Calculated properties

DFT-PBE gives PbFCl-type BaHCl(1 0 0) (8.7 Å film) an electron affinity (EA) of 1.21 eV.

PBE+D3(BJ) gives a sheet of WMoSe4 (space group C2/m) (3 layers) an electron affinity (EA) of 3.93 eV.

r2SCAN+D3(BJ) gives a sheet of P-Cu₂WS₄ (4 layers) an electron affinity (EA) of 4.28 eV.

DFT-PBEsol gives monoclinic In₃Al₂P₂As₃(0 1 0) (space group Cm) (4.1 Å film) an electron affinity (EA) of 3.72 eV.

DFT-PBEsol predicts that beta-NaFeO2-type MgSiN₂(0 1 0) (12.9 Å film) has an electron affinity (EA) of 2.52 eV.

DFT (LDA) gives a sheet of rhombohedral WSSe (space group R3m) (1 layer) (remark: doubtful) an electron affinity (EA) of 4.19 eV.

DFT-PBEsol gives the (010) surface of Ga3AlP2As2 (space group Cm) (7.9 Å film) an electron affinity (EA) of 4.21 eV.

DFT (r2SCAN) gives monoclinic Ga₂O₃(1 0 0) (17.9 Å film) an electron affinity (EA) of 4.47 eV. In experiments on the (100) surface of Ga2O3 (C2/m), the electron affinity is 4 eV (single crystal, (100) face, photoemission spectroscopy).